Calculated properties

Experiment gives bulk GeTe (R3m) an optical gap of 0.5 eV. Calculations on a (11$\bar{2}$0)-oriented alpha-germanium(II) telluride surface (slab thickness = 12.5 Å) with revPBE yield a theoretical band gap of 0.63 eV.

Calculations on K2NiF4-type rubidium tetrachlorocadmate with B3LYP yield a theoretical band gap of 4.90 eV.

With PBEsol, we obtain for a (11$\bar{2}$0)-oriented Li$_2$CuAlAs$_2$ surface (space group R3m) (slab thickness = 8.3 Å) a theoretical band gap of 0.47 eV.

With HSE06, we obtain for a (11$\bar{2}$0)-oriented Mg$_2$ZnO$_3$ surface (space group P$\bar{3}$m1) (slab thickness = 9.0 Å) a theoretical band gap of 2.94 eV.

Measurements on MoS1.5Se0.5 (alloy, P63/mmc) find an optical gap of 1.79 eV (1 layer, photoluminescence). Calculations on a two-dimensional structure of ordered MoS$_{1.5}$Se$_{0.5}$ (space group C2/m) (thickness of 2 layers) with HSE06@PBE yield a theoretical band gap of 1.60 eV.

Calculations on Cd$_6$SeS$_5$ (space group P31m) with r2SCAN+rVV10+SOC yield a theoretical band gap of 1.49 eV.

Calculations on a (11$\bar{2}$0)-oriented WSiC$_2$ surface (space group R3m) (slab thickness = 6.2 Å) with rev-vdW-DF2 (remark: doubtful: the gap is so narrow that the bands may be crossed or inverted) yield a theoretical band gap of 0.07 eV.

Measurements on bulk MgTe (phase not stated) find a band gap of 3.5 eV (approximate value). Calculations on a (110)-oriented B1 magnesium telluride surface (slab thickness = 8.4 Å) with PBE0@PBE yield a theoretical band gap of 2.27 eV.

With rev-vdW-DF2, we obtain for a two-dimensional structure of MoSeTe (space group P3m1) (thickness of 2 layers) a theoretical band gap of 0.77 eV.

Experiment gives TiO2 (P42/mnm) a band gap of 3.05 eV (rutile, 298 K). With r2SCAN+rVV10, we obtain for rutile titanium(IV) oxide (space group P4$_2$/mnm) a theoretical band gap of 2.22 eV.

Measurements on InP (P63mc) find a band gap of 1.42 eV (nanostructure, 300 K, photoluminescence). Calculations on a (10$\bar{1}$0)-oriented wurtzite indium monophosphide surface (space group P6$_3$mc) (slab thickness = 7.2 Å) with PBEsol yield a theoretical band gap of 1.18 eV.

Calculations on SnHfTe2S2 (space group P2/m, no. 10) with LAK yield a theoretical band gap of 0.00 eV.

With PBE+D3, we obtain for a two-dimensional structure of SnCuO$_2$ (space group P4mm) (thickness of 3 layers) a theoretical band gap of 0.00 eV.

With LAK, we obtain for Na2PS3 (space group C2/m) a theoretical band gap of 3.43 eV.

Calculations on a two-dimensional structure of In$_3$GaSe$_3$S with revTPSS yield a theoretical band gap of 1.61 eV.

With HSE06@PBE, we obtain for GeSi2N4 (space group Cc) a theoretical band gap of 4.96 eV.

Calculations on a two-dimensional structure of ordered GeS$_{1.25}$Se$_{0.75}$ with PBEsol yield a theoretical band gap of 0.00 eV.

With HSE03, we obtain for a two-dimensional structure of AgP$_2$VSe$_6$ (space group C2) (thickness of 2 layers) (remark: doubtful: the cells may differ in a second way, such as a distortion that only some of them made, so their differences needn't come from the stated change) a theoretical band gap of 1.38 eV.

With r2SCAN, we obtain for a (11$\bar{2}$0)-oriented SrCu$_2$Ga surface (space group R$\bar{3}$m) (slab thickness = 8.5 Å) a theoretical band gap of 0.00 eV.

With r2SCAN+D3(BJ)-ATM, we obtain for ordered Sn$_{0.5}$Ge$_{0.5}$S$_2$ (space group I4$_1$/a) a theoretical band gap of 1.41 eV.

In the lab, bulk Si (BC8, Ia-3) shows a band gap of 0.03 eV (direct). With rev-vdW-DF2, we obtain for the (001) surface of Si (space group Ia-3) (6.7 Å film, hydrogen-capped) a theoretical band gap of 0.93 eV.

Calculations on germanium carbide (GeC) (space group P6$_3$/mmc) with HSE06 yield a theoretical band gap of 1.00 eV.

With PBEsol, we obtain for Ga2SbP (space group P-4m2) a theoretical band gap of 0.00 eV.

In the lab, bulk FeB (Pnma) shows a band gap of 0 eV (a metal, no gap). Calculations on a (001) slab of iron monoboride (FeB) (space group Cmcm) (slab thickness = 5.9 Å) with r2SCAN yield a theoretical band gap of 0.00 eV.

Calculations on a (010)-oriented Pb$_3$Sn$_2$S$_5$ surface (space group C2/m) (slab thickness = 5.8 Å) with PBE0@PBE yield a theoretical band gap of 2.97 eV.

Calculations on a (0001)-oriented Ba$_3$GaN$_3$ surface (space group P6$_3$/m) (slab thickness = 14.2 Å) with LAK yield a theoretical band gap of 0.76 eV.

With PBE+D3(BJ), we obtain for a (110)-oriented RbNaHI surface (space group P4mm) (slab thickness = 6.1 Å) a theoretical band gap of 3.19 eV.

Calculations on anhydrous cadmium sulfate (space group #63) with r2SCAN yield a theoretical band gap of 4.00 eV.

Calculations on a (001) slab of Li$_2$AgSn$_2$ (roughly 10 angstroms thick, using the ordered phase's crystallographic axes, outermost lithium atoms replaced by sodium) with PBE yield a theoretical band gap of 0.00 eV.

In experiments on HfO2 (P21/c), the band gap is 5.9 eV. Calculations on hafnium dioxide (HfO$_2$) (space group P4$_2$/nmc) with PBE yield a theoretical band gap of 4.86 eV.

With r2SCAN+D4, we obtain for HgZnSSe (space group P3m1) a theoretical band gap of 0.32 eV.

With HSE06@PBE, we obtain for Na$_4$OBr$_2$ (space group I4/mmm) a theoretical band gap of 3.81 eV.